Calculated properties

Calculations on a Rh5Ga2As(0 4 1) slab [Pbam] with r²SCAN yield an E_vac − EF of 4.80 eV. Calculations on Rb2Te3 [Pnma] with r2SCAN+rVV10 yield an atomic volume of 40.1 Å³/atom. As measured, Rb2Te3 (Pnma) has a volume of 40.83 Å³/atom (diffraction). Calculations on Dy2MgSi2 [P4/mbm] with r²SCAN yield an elongation of the Wulff shape of 1.11, a flatness of the crystal's equilibrium form of 1, a percentage of total facet area from the dominant form in the equilibrium morphology of 39 %, a weighted surface energy of the Wulff shape of 1.39 J m⁻², a nanoparticle formation energy (size 5 nm) of -0.554 eV atom⁻¹ and a sphericity (Wulff construction) of 0.95. Calculations on CaYPd8B2 [P6/mmm] with r²SCAN yield a net magnetization of 0.00 Bohr magnetons per atom. With r2SCAN+rVV10, we obtain for Ba5Ta4O15 [P-3m1] a hole polaron level above the VBM of 1.96 eV and a self-trapping energy of the hole polaron of 0.641 eV. Calculations on a ZrBi(0 2 1) slab [Cmcm] with LDA yield an E_vac − EF of 4.22 eV. With r²SCAN, we obtain for Ti3ZnO [Cmcm] a net magnetization of 0.00 Bohr magnetons per atom. Calculations on vanadium dioxide(M1) with r2SCAN+U+rVV10 yield a density of 4.68 g/cm³. When it is measured, the density is 4.654 g/cm³. Calculations on Sr4PI5 [C2/m] with r²SCAN yield an atomic volume of 41.7 Å³/atom. Calculations on Si64O [R-3m] with r²SCAN yield a density of 2.31 g/cm³ and an E_coh per atom of 4.68 eV atom⁻¹. Calculations on Sc4O4Te3 [Amm2] with r2SCAN+rVV10 yield a density of 5.41 g/cm³, a decomposition energy (negative if stable) of 186 meV per atom, an E_coh per atom of 5.86 eV atom⁻¹ and a N(EF) of 0.08 per eV per atom. Calculations on a neutral vacant Te site (VTe) in LiTmTe2 [P-3m1] with r2SCAN+rVV10 (remark: 4f moments left out) yield a change in total cell magnetization due to one vacancy of 0.00 Bohr magnetons. Calculations on Ni2Ga [P63/mmc] with r²SCAN yield an atomic volume of 11.4 Å³/atom. Calculations on K3La(PO4)2 [P21/m] with G₀W₀@r2SCAN yield a theoretical Eg^G₀W₀ of 8.53 eV. Calculations on a Sc5Pd3(0001) slab [P63/mcm] with r²SCAN yield a surface energy per unit area of 1.21 J m⁻². With r²SCAN, we obtain for cubic Ti3Sb a ΔHf of -0.44 eV atom⁻¹. With rev-vdW-DF2, we obtain for KNH2 [P21/m] a density of 1.75 g/cm³ and a decomposition energy (negative if stable) of -78 meV per atom. Experimentally, it has a density of 1.59 g/cm³. Calculations on a MnCo8(2 1 1) slab [I4/mmm] with r²SCAN yield an E_vac − EF of 4.44 eV. With RPBE, we obtain for the (11-2) surface of BaPd2SnSb [P21/m] a hydrogen adsorption energy calculated with the RPBE functional of 0.14 eV, a sulfur adsorption energy calculated with the RPBE functional of -1.08 eV and a RPBE adsorption energy difference E_ads(H) − E_ads(S) of 1.22 eV. Calculations on the (013) surface of HfTaRe [Imma] with r²SCAN yield a surface energy per unit area of 3.04 J m⁻². With r2SCAN+rVV10, we obtain for TbAgAl3 [I-4m2] (remark: 4f moments left out) a net magnetization of 0.00 Bohr magnetons per atom. Calculations on interstitial Al in CuIn3As2Se2 [P-4m2] with r2SCAN+rVV10, against HSE06's band edges yield a deepest defect energy level (above the VBM or below the CBM, whichever is closer) of 0.07 eV. With r²SCAN, we obtain for TiCo5 [Cmmm] a density of 8.31 g/cm³, an E_coh per atom of 4.79 eV atom⁻¹ and a N(EF) of 0.63 per eV per atom. Calculations on CaRu2As2 [I4/mmm] with r²SCAN yield a ΔHf of -0.74 eV atom⁻¹. With r2SCANh, we obtain for Y27SiN26 [Fm-3m] a density of 5.74 g/cm³ and a decomposition energy (negative if stable) of 86 meV per atom. With r²SCAN, we obtain for a PrIrAl6(1 0 2) slab [P4/mmm] a surface energy per unit area of 1.22 J m⁻². With DD-r2SCANH with spin-orbit coupling, we obtain for HfGeSe3 [Pnma] a theoretical Eg of 1.50 eV. With r²SCAN, we obtain for a Bi17In6AlO36(1 -2 0) slab [P1] (remark: perhaps lowered by a distortion) a surface energy per unit area of 0.44 J m⁻². Calculations on Bi4Te2S [R-3m] with r2SCAN+D4 yield an atomic volume of 33.0 Å³/atom. Calculations on a Mn7ZnN2(0 0 1) slab [P4/mmm] with RPBE yield a RPBE molecular adsorption energy of H2 of -0.16 eV. Calculations on La4Mg3Sn [R-3m] with r2SCAN+rVV10 yield a density of 5.03 g/cm³, a decomposition energy (negative if stable) of 45 meV per atom, an E_coh per atom of 3.55 eV atom⁻¹ and a N(EF) of 1.01 per eV per atom. With r²SCAN, we obtain for Mg7WBe8Si16P32 [I-4] an incompressibility of 89 GPa.